DFT results

crystal	symmetry	system	experiment	theory	remark	result
AlInSc₂O₆	#187	-	-	r2SCAN meta-GGA	-	hole eff. mass (directional harmonic avg.) 1.421 m_0
orthorhombic SnSe	#62	+1.5% strain applied along the [100] axis	unstrained SnSe (orthorhombic, distorted NaCl, Pnma): hole mass 0.15 m_e	LAK	doubtful	hole eff. mass (directional harmonic avg.) 0.247 m_0
CaH₁₂O₆Br₂	#150	-1% strain applied along the [0001] axis	-	vdW-DF-cx	-	hole eff. mass (directional harmonic avg.) 1.226 m_0
Ta₂O₅	#65	+3% biaxial strain in (001), no Poisson relaxation	-	DFT (PBE)	-	hole eff. mass (directional harmonic avg.) 2.330 m_0; strain energy 39.43 meV per atom; mean in-plane stress (negative in compression) 14.09 GPa
ZrHfGe₂O₈	#3	lattice parameters set to HfZrTi₂O₈ values	-	DFT-LDA	doubtful	hole eff. mass (directional harmonic avg.) 2.977 m_0
Y₂O₃	#167	-	-	MS2	doubtful	hole eff. mass (directional harmonic avg.) 2.099 m_0
Zn₃MgO₄	#156	-3.6% biaxial strain in (112̄0), no Poisson relaxation	-	AM05	-	hole eff. mass (directional harmonic avg.) 0.854 m_0
Ge₃SiO₈	#12	under uniaxial strain of +2% in the [001] direction, other dimensions fixed	-	DFT (PBE)	-	hole eff. mass (directional harmonic avg.) 1.409 m_0; strain energy 2.902 meV per atom; σ (uniaxial, tension positive) 5.507 GPa
SiGe₅N₈	#6	biaxial ε_∥ = +2.4%, (001) plane	-	PBE+D3	-	hole eff. mass (directional harmonic avg.) 1.432 m_0
cubic perovskite TiBaO₃	-	P = 4.5 GPa	-	DFT (PBEsol)	doubtful	hole eff. mass (directional harmonic avg.) 1.085 m_0
AlGa₂As₂Sb	#8	-	-	PBE+D3	-	hole eff. mass (directional harmonic avg.) 0.066 m_0
ZnCdMg₄O₆	#164	-	-	DFT (PBEsol)	-	hole eff. mass (directional harmonic avg.) 1.230 m_0
HfZr3S8	P-43m	-	-	AM05	doubtful	hole eff. mass (directional harmonic avg.) 0.693 m_0
YGaN2	I41/amd	-	-	DFT (PBEsol)	-	hole eff. mass (directional harmonic avg.) 0.529 m_0
Al₂GaB₃N₆	#156	shear strain of +1.5% between the [112̄0] and [11̄00] directions	-	AM05	-	hole eff. mass (directional harmonic avg.) 0.733 m_0
2H-WSe₂	-	biaxial ε_∥ = -0.75%, (0001) plane	WSe2 (single layer, P63/mmc): hole mass 0.54 m_e (monolayer, film, ARPES)	DFT (PBE)	-	hole eff. mass (directional harmonic avg.) 0.942 m_0